DFT results

Crystal; Symmetry; Case; Functional; Remark; Result; experimental value
trigonal SnNbS2Se2; P-3m1, no. 164; +0.5% equibiaxial strain in (0001); r2SCAN+D3(BJ); -; volume 22.5 Å³/atom; -
cubic Co6Hf2B; Fm-3m, no. 225; -0.75% equibiaxial strain in (001); SCAN; -; net magnetic moment 0.32 μB/atom; -
orthorhombic BaP2O4H4; Ccce, no. 68; -; evGW0@r2SCAN; -; calculated band gap 7.98 eV; -
delafossite silver indium oxide; -; -; r²SCAN; -; volume 14.8 Å³/atom; volume = 14.63 Å³/atom (diffraction)
tetragonal CuPt2Co; P4/mmm, no. 123; -; r²SCAN; -; "longitudinal speed of sound in a polycrystal 4.624 km/s; transverse speed of sound in a polycrystal 2.367 km/s; elastic Debye temperature 332.1 K"; -
orthorhombic ordered Hf0.75Ti0.25O2; Cmmm, no. 65; -; GGA-PBEsol; -; mean electron effective mass 1.31 m_e; -
Hf4ZrN4; I4/m; -; HISS; -; density of states within about 0.2 eV of the Fermi level 0.290 states/eV per atom; -
tetragonal Al2CoIr2FeZr2; P-4m2, no. 115; -; MACE-MPA-0 (machine-learned potential); -; lowest optical phonon at the zone centre (negative if imaginary) 92.76 cm⁻¹; -
monoclinic Sc3S4; C2/m, no. 12; -2.25% equibiaxial strain in (010); TM; -; density of states within about 0.2 eV of the Fermi level 0.289 states/eV per atom; -
cubic In4Fe; Im-3m, no. 229; magnetic configuration: parallel; GGA-PBEsol; -; "spin polarisation near the Fermi level 20.23 %; largest spin moment on one atom 1.813 μB"; -
C10H8BCl2N2; P-1; at 4 GPa; optB88-vdW; doubtful: the gap is so narrow that the bands may be crossed or inverted; calculated smallest direct gap 0.238 eV; -
monoclinic ordered Hf0.5Zr0.5Ag4; C2/m, no. 12; +2.4% [100] uniaxial strain; HSE; doubtful; energy relative to the unstrained cell 1.849 meV/atom; -
monoclinic GaAgOS; P2_1/c, no. 14; -; GAM; -; volume 20.1 Å³/atom; -
CuCNS; P63mc; -; HSE; -; "calculated smallest direct gap 3.555 eV; hole mass (harmonic mean over directions) 0.757 m_e"; CuCNS (rhombohedral beta-CuCNS, R3m): smallest direct gap = 3.84 eV (film, UV-vis absorption)
monoclinic ordered CdS0.25Se0.5Te0.25; P2/m, no. 10; -; GGA-PBEsol; -; volume 22.9 Å³/atom; -
tetragonal FeRhSr2Si2; P-4m2, no. 115; -; PBEsol+SOC; -; calculated band gap 0.00 eV; -
trigonal V2WS2Se4; P3m1, no. 156; shear strain of +1.5% between the [11-20] and [1-100] directions; N12; -; net magnetic moment 0.14 μB/atom; -
rhombohedral CdNiLa2O6; R-3, no. 148; R-3 configuration, 57% heteroatomic pairs; PET-MAD-S 1.6+D3(BJ) (machine-learned potential); -; volume 12.4 Å³/atom; -
orthorhombic Bi2GeO5; Cmc2_1, no. 36; -1% equibiaxial strain in (100); HSE; -; calculated smallest direct gap 3.950 eV; Bi2GeO5 (orthorhombic, Cmc21): optical gap = 3.35 eV (powder, nanostructure, from absorption edge near 370 nm, nanosheet microflowers, UV-vis diffuse reflectance)
tetragonal BiGaNi2Hf2; P-4m2, no. 115; -; HSE; -; formation energy -0.57 eV/atom; -
monoclinic NiHf2Si2; C2/m, no. 12; -2.4% equibiaxial strain in (001); HSE12s; -; volume 15.0 Å³/atom; -
MoW2S4Se2; P-3m1; -; rMS-RPBEl; -; density of states within about 0.2 eV of the Fermi level 0.402 states/eV per atom; -
cubic IrMnMoGe; F-43m, no. 216; -; GGA-PBEsol; doubtful; bulk modulus 248 GPa; -
trigonal Sn6Ge5C; P3m1, no. 156; -; GGA-PBEsol; -; formation energy 0.33 eV/atom; -
cubic Cr3Ge; Fm-3m, no. 225; +1% equibiaxial strain in (111); HSE; -; "density of states within about 0.2 eV of the Fermi level 0.419 states/eV per atom; spin polarisation near the Fermi level -94.50 %; largest spin moment on one atom 3.217 μB"; -
orthorhombic CdGeMg2O4; Pmm2, no. 25; cell parameters taken from CdSnMg2O4; r2SCAN+rVV10; -; "mean distance to the nearest neighbour 2.026 Å; mean distance from the Ge site to its 4 nearest neighbours 2.092 Å"; -
cubic In2Ge2O7 (indium germanate); Fd-3m, no. 227; +0.75% equibiaxial strain in (111); GGA-PBEsol; -; "energy relative to the unstrained cell 0.942 meV/atom; mean in-plane stress, positive in tension 2.130 GPa"; -
rhombohedral VS2H; R3m, no. 160; -; r2SCAN+D3(BJ); -; volume 13.1 Å³/atom; -
orthorhombic GaCoFe14; Cmmm, no. 65; -; PET-OMat-S (machine-learned potential); without LO-TO splitting; highest zone-center phonon frequency 322 cm-1; -
Ni4AgGa; Cmmm; -; GGA-PBEsol; -; lowest optical phonon at the zone centre (negative if imaginary) 124.8 cm⁻¹; -
WC-type zirconium monotelluride; -; +2.4% [11-20] uniaxial strain; HSE; -; calculated band gap 0.00 eV; -
monoclinic C8H18N2Te4; C2/m, no. 12; -; r2SCAN+D3(BJ); -; hole mass (harmonic mean over directions) 0.851 m_e; -